SevenNet-0 (machine-learned potential) gives Sn3Ge3Si4 [Imm2] an incompressibility of 57 GPa.
CHGNet 0.3.0 (machine-learned potential) gives monoclinic C5GeSi6 [No. 8] (+1.6% [001] uniaxial strain, lateral dimensions fixed) an E_strain of 2.597 meV/atom and a tension-positive uniaxial stress of 4.613 GPa.
DFT (LDA) predicts that rhombohedral BN2Sc [No. 160] has a theoretical band gap of 2.45 eV.
rev-vdW-DF2 predicts that monoclinic MoSe3TeTi [No. 11] (-0.5% uniaxial strain parallel to [100]) has an a-axis lattice constant of 6.179 Å, a b-axis length of 3.447 Å, a ρ of 6.328 g cm⁻³, a mean nearest-neighbour distance of 2.582 Å, a d_min(Se–first shell) of 2.518 Å and a longest center-to-vertex distance in the Se coordination polyhedron of 2.574 Å.
BLYP gives tetragonal PtNiCu6 intermetallic [No. 123] (remark: doubtful: it includes the strain energy of another functional's geometry) a formation energy per atom of -0.04 eV per atom.
PBE+D3(BJ) gives orthorhombic AlB5N6 [No. 38] a theoretical min. direct gap of 2.859 eV.
MACE-MPA-0 (machine-learned potential) predicts that trigonal AgB2C2Li [No. 164] (remark: without LO-TO splitting) has an ω_max(Γ) of 684 cm⁻¹.
DFT (LDA) predicts that monoclinic manganese(II) chloride [No. 12] (-3.6% equibiaxial strain in (001)) has a maximum site-projected spin moment of 4.423 Bohr magnetons.
SCAN gives hexagonal BInN2 [No. 187] a DOS within ~0.2 eV of E_F of 0.100 states/eV per atom.
DFT-PBEsol predicts that a two-dimensional structure of arsenic triselenide (uniaxial ε = -1.6% along the shortest lattice translation) has a lateral strain ε_lat (in-plane) of 0.397 %.
PET-OMat-S (machine-learned potential) gives tetragonal CFeGaMn2 [No. 123] an elastic tensor component C44 of 67.09 GPa.
DFT-PBEsol predicts that orthorhombic AgCu3In2 intermetallic [No. 38] (+2.4% (001) biaxial strain, out-of-plane dimension fixed) has a theoretical band gap of 0.00 eV.
PET-OMat-S (machine-learned potential) gives α-NaOH [Cmcm] (+4.5% biaxial strain in the (001) plane) a cell volume per atom of 12.2 Å³ per atom. Experimentally, unstrained NaOH (P21/m) has a volume of 10.98 Å³/atom (diffraction).
DFT-PBE predicts that tetragonal perovskite barium titanate (+3% (110) biaxial strain, out-of-plane dimension fixed) has a mean nearest-neighbour distance of 2.103 Å, a d_min(Ba–first shell) of 2.844 Å and a longest center-to-vertex distance in the Ba coordination polyhedron of 3.112 Å.
DFT-PBEsol predicts that a two-dimensional structure of Mo3S4Se2 has a theoretical band gap of 1.74 eV.
DFT-PBE gives rhombohedral scandium gallium oxide (ScGaO3) [No. 155] a cell volume per atom of 11.0 Å³ per atom.